According to B1WC, tetragonal Na2MgZnSb2 in P-4m2 has a calculated energy gap of 1.1 eV.

At the PBE0 level, trigonal Sr3Mg2Cu2As4 in P-3m1 (remark: doubtful: the step to a band edge, which was taken from another method's bands, may not hold here) shows a calculated energy gap of 1.6 eV.

At the r2SCAN+D3(BJ) level, tetragonal ZrSiO4 in I4_1/amd (+4.5% biaxial strain parallel to (110), zero out-of-plane strain) shows a calculated energy gap of 4.7 eV. Experiment gives unstrained ZrSiO4 (I41/amd) a band gap of 7.1 eV (estimate from synchrotron-excited luminescence spectra).

At the HSE06 level, monoclinic NaHSe in C2 (constrained to the NaHS lattice) shows a calculated energy gap of 3.6 eV.

At the HISS level, tetragonal CsSn2F5 in I4/mmm (constrained to the CsPb2F5 lattice) shows a calculated energy gap of 4.3 eV.

At the LDA level, orthorhombic InGa2Si in Pmmm shows a calculated energy gap of 0.0 eV.

At the HISS level, rhombohedral LiK2BiBr6 in R3 shows a calculated energy gap of 4.3 eV.

According to evGW@r2SCAN, Mg3Cd3Se2Te4 in P3m1 has a calculated energy gap of 2.3 eV.

At the DSH level, orthorhombic Sr3CaO4 in Cmmm shows a calculated energy gap of 6.5 eV.

At the r2SCAN+rVV10 level, LaHfAs2 in R-3m shows a calculated energy gap of 0.0 eV.

According to PBEsol, tetragonal RbKZnO2 in I4mm has a calculated energy gap of 2.0 eV.

At the HSE06 level, tetragonal SrMgAuGe2 in I-4m2 shows a calculated energy gap of 0.0 eV.